Simulation summary

[MACE-MPA-0 (machine-learned potential)] monoclinic scandium indium gallium nitride Sc3InGa2N6 (C2/m, No. 12): atomic volume = 11.3 A^3/atom
[DFT (LDA)] monoclinic intermetallic Al2Cu(1 0 0) surface (C2/m, No. 12), 11.9 Å thick film (remark: doubtful: it includes the strain energy of another functional's geometry): E_surf = 1.28 J/m²
[DFT (LDA)] rhombohedral GeSb2SeTe3 (R3m, No. 160), 2D sheet, 1-layer slab (remark: doubtful): ionization energy = 4.56 eV
[DFT-PBE] cubic HAlO2 (Pa-3, No. 205), P-for-O substitution, 1 in every 16 substituted (remark: doubtful: it includes the strain energy of another functional's geometry): substitutional energy = 8.10 eV
[DFT-PBEsol] trigonal indium aluminum nitride InAlN2 (P3m1, No. 156), neutral Al-site vacancy (site 2 of 2), 32-atom simulation cell: average outward movement of the atoms coordinating the defect site = 0.224 Å, largest displacement of a host atom = 0.296 Å
[MACE-MPA-0 (machine-learned potential)] kyanite (Al2SiO5) (P-1, No. 2), neutral Si-site vacancy (site 1 of 2), 32 atoms per supercell, pure elements as reference: E_f = 14.77 eV
[DFT-PBE] orthorhombic Cd2Y2RbCsN4 (P222, No. 16) (remark: doubtful: it includes the strain energy of another functional's geometry): mixing energy relative to RbYCdN2 and CsYCdN2 in the P222 structure = 4.097 meV atom⁻¹
[DFT-PBEsol] TiGe2, (001) film, about 11 Å thick, with Si for the outermost Ti: work function φ = 4.74 eV
[DFT-PBE] hexagonal intermetallic Hf6AgBi2 (P-62m, No. 189): lattice parameter a = 7.864 Å, c-axis length = 3.787 Å, D_calc = 13.07 g/cm³, average nearest-neighbor distance ⟨dNN⟩ = 2.902 Å, average distance from Ag to its 6 nearest neighbors = 2.728 Å
[DFT-PBEsol] α-elemental tantalum(1 1 0) surface, 16.3 Å thick film: average nearest-neighbor distance ⟨dNN⟩ = 2.798 Å, separation of the film's two opposite outermost atomic planes = 13.74 Å, minimum interatomic distance = 2.763 Å
[DFT-r2SCAN] Li2TaNbO6 (R3), Mg substituting for Li (site 1 of 2), 1 in 8 (remark: doubtful): M_tot per cell = 0.001 μB, highest spin magnetic moment among all atomic sites = 0.000 μB
[SCAN] tetragonal intermetallic RuNiAl2 (P4/mmm, No. 123), Ir-for-Ru substitution, 1 in every 8 substituted (remark: doubtful: it includes the strain energy of another functional's geometry): substitutional energy = -0.91 eV
[EAM (force field)] monoclinic intermetallic Co2Pt3Ni (C2/m, No. 12): bulk modulus = 226 GPa
[RPBE] anti-NiAs-type niobium(III) nitride, neutral N-site vacancy, nitrogen-rich, 36 atoms/cell (remark: doubtful: it includes the strain energy of another functional's geometry): E_f = 2.77 eV
[MACE-MPA-0 (machine-learned potential)] tetragonal WGeSi (I4mm, No. 107), neutral Si-on-Ge antisite defect, 27 atoms per supercell, pure elements as reference: E_f = -0.65 eV
[DFT-PBE] zinc-blende InAs (F-43m), neutral As interstitial, 32-atom cell, In-rich: E_f = 2.99 eV
[DFT-PBEsol] trigonal PbAs2O6 (P-31m, No. 162), Ge-for-As substitution, 1 in every 6 substituted: substitutional energy = -0.04 eV
[DFT-r2SCAN] orthorhombic TaTiGe2Si2(1 1 0) surface (F222, No. 22), 8.5 Å thick film: near-Fermi-level density of states (DOS, window half-width ≈ 0.2 eV) = 0.559 states/eV per atom
[MACE-MPA-0 (machine-learned potential)] trigonal SnGe2SeTe2 (P3m1, No. 156): bulk modulus = 30 GPa
[DFT-PBE] Au (gold), (110) slab, thickness of about 9 Å, with substitution of the outermost Au by Cu: near-Fermi-level density of states (DOS, window half-width ≈ 0.2 eV) = 0.323 states/eV per atom
[PET-OMat-S (machine-learned potential)] rutile vanadium(IV) oxide (P4_2/mnm, No. 136) (remark: doubtful: it relaxed to a cell whose proportions differ from the given one's by over 8%): atomic volume = 10.3 A^3/atom; vs expt.: volume = 9.77 Å³/atom (diffraction)
[DFT-PBEsol] monoclinic intermetallic CoCu3(0 0 1) surface (C2/c, No. 15), 3.5 Å thick film: average nearest-neighbor distance ⟨dNN⟩ = 2.363 Å, separation of the film's two opposite outermost atomic planes = 1.772 Å, minimum interatomic distance = 2.194 Å
[r2SCAN+D3(BJ)] HfZrSe4 (P2/c): calculated band gap = 0.69 eV
[DFT-PBE] trigonal HgSiN2(11-20) surface (P3m1, No. 156), 6.3 Å thick film (remark: doubtful: the cells may differ in a second way, such as a distortion that only some of them made, so their differences needn't come from the stated change): ionization energy = 5.50 eV
[DFT-PBEsol] ferroelectric orthorhombic hafnium(IV) oxide(1 0 0) surface, 10.5 Å thick film: CBM depth below vacuum = 1.71 eV; vs expt.: HfO2 (phase not stated): electron affinity = 2.5 eV
[RPBE] monoclinic cobalt gold selenide CoAuSe4(0 1 0) surface (P2_1/c, No. 14), 9.0 Å thick film: near-Fermi-level density of states (DOS, window half-width ≈ 0.2 eV) = 0.648 states/eV per atom
[SevenNet-l3i5 (machine-learned potential)] orthorhombic thorium manganese selenide ThMnSe3 (Cmcm, No. 63) (remark: not the ground state): arithmetic mean of the Voigt and Reuss shear moduli = 22.95 GPa, Young's modulus E in the Hill approximation = 62.34 GPa, polycrystalline Poisson's ratio ν (Hill average) = 0.358
[DFT-PBE] trigonal WNb2CN2(11-20) surface (P3m1, No. 156), 7.4 Å thick film: E_surf = 3.02 J/m²
[DFT-PBE] monoclinic aluminum gallium arsenide Al2Ga3As5 (Cm, No. 8), Ge-for-Al substitution (site 2 of 2), 1 in every 6 substituted: calculated width of the largest electronic gap close to EF = 0.268 eV, calculated occupied-unoccupied gap = 0.000 eV; vs expt.: Al0.40Ga0.60As (alloy, F-43m): band gap = 1.92 eV (film, 296 K, band-edge photoluminescence peak energy, composition by AES)
[rVV10] α-molybdenum(III) chloride, neutral Mo self-interstitial, 32-atom simulation cell: calculated width of the largest electronic gap close to EF = 0.317 eV, calculated occupied-unoccupied gap = 0.127 eV
[DFT-PBEsol] monoclinic tin silicide SnSi4 (Cm, No. 8), neutral Sn-site vacancy (site 1 of 2), 30-atom simulation cell: average outward movement of the atoms coordinating the defect site = -0.620 Å, largest displacement of a host atom = 0.768 Å
[rev-vdW-DF2] tetragonal In5PAs4(1 0 0) surface (I-4, No. 82), 19.1 Å thick film: CBM depth below vacuum = 3.97 eV